Calculated properties

With PET-OMat-S (machine-learned potential), we obtain for Ga3Al3AsSb5 (space group Cm, no. 8) an average volume per atom of 29 A^3/atom.
Calculations on KCuBi2O6 (space group R32, no. 155) with PBE yield an average volume per atom of 14 A^3/atom.
Calculations on InI (space group Cmcm, no. 63) with r2SCAN yield an average volume per atom of 38 A^3/atom. Measurements on it find a volume of 37.20 Å³/atom (diffraction).
Calculations on Ti2Nb3CN4 (space group Immm, no. 71) with SevenNet-0 (machine-learned potential) yield an average volume per atom of 11 A^3/atom.
With r2SCAN, we obtain for YAlInN3 (space group P3m1) an average volume per atom of 12 A^3/atom.
Calculations on HfNbTi2O8 (space group P422, no. 89) with MACE-MPA-0 (machine-learned potential) yield an average volume per atom of 11 A^3/atom.
Calculations on SrCaSn2O6 (space group I-42m, no. 121) with vdW-DF-cx yield an average volume per atom of 13 A^3/atom.
Calculations on Lu4Se3S (space group Pm-3m, no. 221) with PBE yield an average volume per atom of 22 A^3/atom.